DFT results

Compound; Space group; Case; measured; Method; Volume per atom [Å^3/atom]
CaMgS2O8; P-3m1; -; -; MACE-MPA-0 (machine-learned potential); 13
K2TlAsBr6; R3; -; -; DFT (LDA); 33
Cu3Au-type PtCu3; -; -; -; r2SCAN-L; 13
BaGaBO3F2; P63/m; -; volume 12.54 Å³/atom (diffraction); PET-MAD-S 1.6+D3(BJ) (machine-learned potential); 12
ScIn; P4/mmm; -; -; DFT-r2SCAN; 22
HfPt2Ni; I4/mmm; -; -; rev-vdW-DF2; 15
silver mercury iodide (Ag2HgI4); P-42m; -; volume 36.41 Å³/atom (diffraction); DFT (LDA); 34
Cd2HgMgS4; Pmm2; -; -; DFT-HSE06; 25
half-Heusler HfRhAs; F-43m; -; -; DFT-PBEsol; 18
CrGa2S4; P-3m1; -; -; r2SCAN+rVV10; 20
Mo3N2; R-3m; -; -; DFT-r2SCAN; 11
ReB2-type ruthenium diboride; -; -1% uniaxial strain along [0001]; unstrained RuB2 (Pmmn): volume 8.97 Å³/atom (diffraction); DFT-r2SCAN; 9
tungsten monohydride (WH); P63/mmc; -; -; DFT-HSE06; 9
CsAgCdO2; C2/m; -; -; DFT-PBEsol; 20
As2S3; Pnma; -; As2S3 (P21/c): volume 23.14 Å³/atom (diffraction); r2SCAN+D3(BJ); 22
PdCoIn2; Fm-3m; -; -; DFT (LDA); 16